Calculated properties

Calculations on the ordered MgS0.5Se0.5 (100) surface (Pmmn) (d_slab = 9.4 Å) with HSE06@PBE yield a computed E_g of 2.08 eV.

With r²SCAN+D3(BJ), we obtain for a neutral Nb vacancy (site 2 of 2) in Nb2WVS8 (Pmm2) (24-atom cell) a largest atomic spin magnetic moment of 0.618 μ_B.

Calculations on the CaNiAsN (100) surface (P4/nmm) (d_slab = 3.7 Å) with HSE06 yield an electron affinity of 3.05 eV.

With PBEsol, we obtain for Ca2FeMoO6 (P21/c) an a-axis lattice constant of 5.350 Å, a b-axis lattice constant of 5.521 Å, a c lattice constant of 9.308 Å, a crystallographic density D_x of 4.830 g/cm3, a mean NN distance of 2.018 Å and an interaxial angle β in the conventional cell of 124.9 deg. Measurements on Ca2FeMoO6 (P21/c) find b = 5.522 Å (295 K, powder diffraction, on the paper's own axes).

Calculations on the TiCoGeSi (100) surface (Pmn21) (d_slab = 7.6 Å) with WC yield a density of states N(E) averaged over approximately E_F ± 0.2 eV of 0.747 states/eV per atom.

Calculations on the point defect V_Si^× in MoGeSi (P4/nmm) (calculated in a cell of 24 atoms) with MS1 yield a density of states N(E) averaged over approximately E_F ± 0.4 eV of 0.339 states/eV per atom.

With PBEsol, we obtain for Te (P212121) a volume of 34.4 Å³ per atom. Measurements on Te (P3121) find a volume of 34.00 Å³/atom (diffraction).

Calculations on the point defect Bi_In^× (site 2 of 2) in In3BiTe4 (I4/mmm) (supercell size: 32 atoms, reference: pure elements) with vdW-DF2 (remark: doubtful: it includes the strain energy of another functional's geometry) yield an E_f of 0.59 eV.

With HSE06, we obtain for the point defect As_Pt in damiaoite (PtIn2) (1-in-8 replacement) a density of states N(E) averaged over approximately E_F ± 0.4 eV of 0.273 states/eV per atom.

Calculations on the point defect Si_Ge (5-fold site) in Ca2Zn4AlGe3 (P-4m2) (1-in-12 replacement) with r2SCAN yield a density of states N(E) averaged over approximately E_F ± 0.4 eV of 0.176 states/eV per atom.

With r²SCAN+SOC, we obtain for ZrCu9In2 (R-3m) a density of states N(E) averaged over approximately E_F ± 0.4 eV of 0.433 states/eV per atom.

Calculations on the point defect O_i^× in NiSO4 (Cmcm) (supercell size: 48 atoms, reference: pure elements) with r2SCAN (remark: not the ground state) yield an E_f of 2.49 eV.

Calculations on a neutral Te vacancy in Rb5NaO2Te (P4/mmm) (36-atom cell) with PBEsol yield a cell spin magnetic moment of 0.000 μ_B and a largest atomic spin magnetic moment of 0.005 μ_B.

With TM, we obtain for the ZrMoO4 (110) surface (I41/amd) (d_slab = 8.8 Å) an electron affinity of 2.96 eV.

With HSE06, we obtain for Sn2MnTe4 (C2/m) a density of states N(E) averaged over approximately E_F ± 0.2 eV of 0.287 states/eV per atom, a spin polarisation near the Fermi level of 2.24 % and a largest atomic spin magnetic moment of 4.306 μ_B.

With HSE12s, we obtain for ZrInSn (Cmcm) a density of states N(E) averaged over approximately E_F ± 0.4 eV of 0.422 states/eV per atom.